First-principles data

| Compound | Symmetry | Case | Method | Calculated band gap E_g [eV] | observed |
|---|---|---|---|---|---|
| NbTe₂Br₂ | P1̄ | - | HSE06+D3(BJ) | 1.2 | - |
| Cs2LiTlCl6 | Fm-3m | - | PBEsol+D3(BJ) | 1.5 | - |
| yttrium palladium borocarbide | I4/mmm | - | HSE06 hybrid DFT | 0.0 | band gap 0 eV (a metal, no gap) |
| KTaF6 | Fm-3m | on the lattice of TlTaF6 | HSE06 hybrid DFT | 8.7 | - |
| rubidium silver bismuth chloride | Fm3̄m | - | DFT-LDA | 1.5 | - |
| Ti₃Mo₃Ge₂Si | P6̄2m | ε_[0001] = +2%, uniaxial | GGA-PBEsol | 0.0 | - |
| MgPb₂SnS₄ | P2/m | ε_[100] = +1.2%, uniaxial | HISS | 0.2 | - |
| BeInAlTeSe3 | P1 | at 1.5 GPa | PBE0 | 2.9 | - |
| Ca₄YScS₆ | C2/m | - | WC | 0.0 | - |
| Pt₃Pd₂Cu | P3̄m1 | - | HSE06 hybrid DFT | 0.0 | - |
| GeSb₄STe₆ | P3̄m1 | - | TPSSh | 0.5 | - |
| ZrNbC | P6̄2m | - | HSE12+SOC | 0.0 | - |
| MgHg2Te3 | Imm2 | at 4 GPa | evGW0@r2SCAN | 1.4 | - |
| In₄AlN₅ | Imm2 | +2.4% [010] uniaxial strain, lateral dimensions fixed | HSE06 hybrid DFT | 0.9 | - |
| Ag₂GeCdCl₆ | R3 | - | DD-r2SCANH | 4.6 | - |
| Sc₂NiSb | Amm2 | - | r2SCAN-L | 0.0 | - |
| GaAl3P3Sb | Pmm2 | - | evGW0@r2SCAN | 1.6 | - |
| TiRh2Li | P4/mmm | on the lattice of TiRh2Zn | HSE06 hybrid DFT | 0.0 | - |
| Cs2RbI3 | P-3m1 | on the lattice of Cs2RbBr3 | GGA-PBEsol | 4.0 | - |
| Sn₃As₂P | C2/m | - | HSE06 hybrid DFT | 0.6 | - |
| Hf₂CuSn | P4/mmm | - | HSE12s | 0.0 | - |
| Ti₃SnO₈ | C222 | - | HSE06 hybrid DFT | 4.0 | - |
| AgCuSi | F4̄3m | - | SCAN+rVV10 | 0.0 | - |
| VBiO₅ | C2/c | - | GGA-PBEsol | 0.9 | - |
| ditantalum pentoxide | Pmmn | ε_[010] = -3%, uniaxial | GW (G₀W₀@r2SCAN) | 4.1 | unstrained Ta2O5 (phase not stated): band gap 4.2 eV (300 K) |
| CaMgTe₂ | R3̄m | - | TASK | 3.0 | - |
| MgZnO2 | P4/nmm | -3% biaxial strain in the (001) plane | WC | 1.9 | Mg0.5Zn0.5O (alloy): band gap 4.5 eV (film, metastable solid solution) |
| InGa₂Al₂P₅ | I4̄m2 | in the InGa₂Al₂As₅ lattice | TASK | 2.1 | - |
| Ca₂H₂O₂ClBr | P3m1 | - | HSE06 hybrid DFT | 5.7 | - |
| wurtz-kesterite Ag₂ZnSiS₄ | - | - | DD-r2SCANH+SOC | 3.4 | optical gap 3.28 eV (at an unstated temperature, by diffuse reflectance spectroscopy) |
| MoRu₂IrAl₂ | I4mm | - | vdW-DF-cx | 0.0 | - |
| HfTa₂ | P6̄2m | - | HISS | 0.0 | - |